Computed values

Task: estimate the PBE result for WNbO4 (Cmmm) (remark: doubtful: it includes the strain energy of another functional's geometry).
Answer: energy of formation -2.21 eV/atom

Task: estimate the PBE+D3(BJ) result for ordered ZnS0.5Se0.5 (#156) (+1% biaxial strain in the (0001) plane, other dimensions held).
Answer: mean electron mass 0.14 m_e

Q: What does PBE+rVV10L give for Fe2IrNi5 (#139) (at 4 GPa)?
A: The net moment is 1.18 μB/atom.

Task: estimate the PBEsol result for ordered NbAs0.5P0.5 (#8) (-4.5% uniaxial strain along [100], other dimensions held).
Answer: density of states within about 0.4 eV of the Fermi level 0.240 states/eV per atom, energy relative to the unstrained cell 30.16 meV/atom and uniaxial stress, positive in tension -13.60 GPa

Task: estimate the PBEsol result for Hf2ZrTiN4 (Cmmm) (at 8 GPa).
Answer: density of states within about 0.2 eV of the Fermi level 0.337 states/eV per atom

Q: What does optB88-vdW give for Cl (chlorine) (#64) (remark: doubtful: it relaxed to a cell whose proportions differ from the given one's by over 8%)?
A: The volume is 26.4 Å³/atom.
When Cl (Cmce) is measured, the volume is 28.35 Å³/atom (100 K, diffraction).

Task: estimate the LDA result for Sc2InN3 (#12) (-1.6% biaxial strain in the (001) plane).
Answer: calculated band gap 0.66 eV

Task: estimate the LDA (VWN) result for ZrSeTe (#156) (on the lattice of PtSeTe).
Answer: calculated band gap 0.00 eV

Q: What does PBEsol give for Ag3Cu2NiSn2 (#25) (-1.5% biaxial strain in the (010) plane)?
A: The longest distance from Ni to its first shell of neighbours is 2.889 Å and the strain normal to the (010) plane is 1.878 %.

Q: What does LDA give for RbOs2O6 (#227)?
A: The calculated band gap is 0.00 eV.
In experiments on it, the band gap is 0 eV (a metal, no gap).

Q: What does PBEsol give for InAl2P2As (Imm2)?
A: The volume is 22.8 Å³/atom.

Q: What does PBEsol give for Au2AgSn (P-6m2)?
A: The energy of formation is -0.01 eV/atom.

Q: What does PBEsol give for MoNiSi (#216)?
A: The net moment is 0.45 μB/atom.

Task: estimate the PBE result for Li2CdMn3O8 (#166) (-3% biaxial strain in the (11-20) plane).
Answer: volume 11.0 Å³/atom

Task: estimate the PBE result for HfNbN2 (P4/mmm).
Answer: density of states within about 0.2 eV of the Fermi level 0.447 states/eV per atom and mean Fermi velocity 8.275 10⁵ m/s

Task: estimate the GFN1-xTB (tight binding) result for ordered Ge0.125Si0.875 (#6).
Answer: lowest optical phonon at the zone centre (negative if imaginary) 73.96 cm⁻¹

Q: What does PBE give for Ag2CaNI (P4/mmm)?
A: The lowest optical phonon at the zone centre (negative if imaginary) is 51.21 cm⁻¹.

Q: What does PBEsol give for FeCoO2 (#156) (+1.5% uniaxial strain along [0001])?
A: The net moment is 1.75 μB/atom.

Q: What does PET-OMAD-S (machine-learned potential) give for ordered Ga0.5Al0.5As0.5Sb0.5 (#160) (+2.4% biaxial strain in the (0001) plane)?
A: The volume is 26.8 Å³/atom.

Q: What does PBEsol give for VTeF2 (#123) (remark: not the ground state)?
A: The density of states within about 0.2 eV of the Fermi level is 0.807 states/eV per atom, the mean Fermi velocity is 2.580 10⁵ m/s, the spin polarisation near the Fermi level is 80.71 % and the largest spin moment on one atom is 1.379 μB.

Task: estimate the PBE+D3(BJ) result for MoSSe (#156).
Answer: volume 18.5 Å³/atom

Task: estimate the LDA result for Ag2CuSn (#11) (+2.4% biaxial strain in the (001) plane, other dimensions held) (remark: doubtful: the k-mesh, or the interpolation on it, may be too coarse).
Answer: density of states within about 0.2 eV of the Fermi level 0.276 states/eV per atom

Q: What does PBEsol give for Cd (cadmium) (#139)?
A: The density is 8.727 g/cm³, the mean distance to the nearest neighbour is 2.906 Å, the lattice constant a is 3.837 Å, the lattice constant c is 2.906 Å and the mean distance from the Cd site to its 8 nearest neighbours is 3.035 Å.
In the lab, Cd (hcp, P63/mmc) shows a density of 8650 kg/m³ (293 K).

Q: What does rigid-ion Morse (force field) give for cubic STO (-1.2% biaxial strain in the (110) plane)?
A: The energy relative to the unstrained cell is 3.953 meV/atom and the mean in-plane stress, positive in tension is -4.452 GPa.